DFT results

According to PET-OMAD-S (machine-learned potential), ordered Si0.5Sn0.5 (P6_3mc) (-1% biaxial strain in the (0001) plane) has a mean atomic volume of 26.5 Å3/atom. According to HISS, Cd4MgSe2Te3 (R3m) has a mean atomic volume of 31.9 Å3/atom. At the r2SCAN+rVV10 level, AlSSi (R-3m) (+1.5% biaxial strain in the (0001) plane) shows a mean atomic volume of 21.8 Å3/atom. At the HSE06 level, hafnium nitride (P-62m) shows a mean atomic volume of 12.7 Å3/atom. In experiments on HfN (Fm-3m), the volume is 11.53 Å³/atom (diffraction). At the r2SCAN+D3(BJ) level, nitrogen (C222_1) (at 1 GPa) (remark: doubtful: two programs disagree under rVV10) shows a mean atomic volume of 17.7 Å3/atom. According to r2SCAN, Br4Cs4FrH (I4/m) has a mean atomic volume of 46.9 Å3/atom. At the r2SCAN+D3(BJ) level, HfO8TiZr2 (I-42m) (+2% biaxial strain in the (001) plane) shows a mean atomic volume of 11.2 Å3/atom. According to rVV10, As3PTe6 (Pm) has a mean atomic volume of 29.6 Å3/atom. At the r2SCAN level, Ti5Mo3 (Im-3m) shows a mean atomic volume of 16.0 Å3/atom. At the BEEF-vdW level, ordered Al0.5Sc0.5N (C2/m) shows a mean atomic volume of 10.1 Å3/atom. At the r2SCAN level, Ga3MoZn3 (R-3m) shows a mean atomic volume of 15.9 Å3/atom. At the LDA level, BiCsF4 (P4/mmm) shows a mean atomic volume of 17.8 Å3/atom. According to PBEsol, Ba2TaSnO6 (Fm-3m) has a mean atomic volume of 14.8 Å3/atom. At the r2SCAN level, Al2RuTi (P4/mmm) shows a mean atomic volume of 14.8 Å3/atom. According to r2SCAN, TiNiP (P-6m2) has a mean atomic volume of 13.1 Å3/atom. According to r2SCAN, CdCsI6Y (P312) has a mean atomic volume of 50.9 Å3/atom. According to rev-vdW-DF2, 3R-indium monoselenide (+2.4% biaxial strain in the (0001) plane) has a mean atomic volume of 30.7 Å3/atom. At the r2SCAN level, Ge2LaSc (Amm2) shows a mean atomic volume of 23.5 Å3/atom. At the r2SCAN level, Ti2V2NiZn (I-4m2) shows a mean atomic volume of 14.1 Å3/atom. At the LDA level, hexagonal GaInO3 (P6_3/mmc) (-1.5% uniaxial strain along [11-20]) shows a mean atomic volume of 11.4 Å3/atom. In the lab, unstrained GaInO3 (P63/mmc) shows a volume of 11.42 Å³/atom (diffraction). According to MS-PBEl, LiMoTiZr (F-43m) has a mean atomic volume of 17.0 Å3/atom. According to LDA, half-Heusler TiPtGe (F-43m) (+2% uniaxial strain along [001]) has a mean atomic volume of 17.1 Å3/atom. According to r2SCAN, GeO4Ti (Cmmm) has a mean atomic volume of 9.9 Å3/atom. At the r2SCAN level, CaLuZn (I4mm) shows a mean atomic volume of 26.7 Å3/atom.